Calculated properties

1. LiInSSe (space group I2$_1$2$_1$2$_1$, No. 24), uniaxial strain ∥ [100]: +1.5%: DFT (r2SCAN) V/N 24.6 Å^3/atom
2. wurtzite BN, uniaxial strain ∥ [11$\bar{2}$0]: -4.5%: PET-OMat-S (machine-learned potential) V/N 5.7 Å^3/atom [lab value: unstrained BN (F-43m): volume = 5.91 Å³/atom (diffraction)]
3. MgHg$_4$Se$_4$Te (space group I$\bar{4}$m2, No. 119): WC V/N 30.3 Å^3/atom
4. NaInGeO$_4$ (space group I$\bar{4}$, No. 82): DFT-PBEsol V/N 16.2 Å^3/atom
5. Al$_4$SeS$_3$Cl$_4$ (space group P1, No. 1): MACE-MPA-0+D3(BJ) (machine-learned potential) V/N 25.4 Å^3/atom
6. SnH (space group R$\bar{3}$m, No. 166): rev-vdW-DF2 V/N 19.7 Å^3/atom
7. InGa$_4$Sb$_5$ (space group R3m, No. 160), under 6 GPa pressure: vdW-DF2 V/N 30.1 Å^3/atom
8. MgHg$_3$Se$_4$ (space group Pm$\bar{3}$m, No. 221): hybrid DFT (HSE06) V/N 22.9 Å^3/atom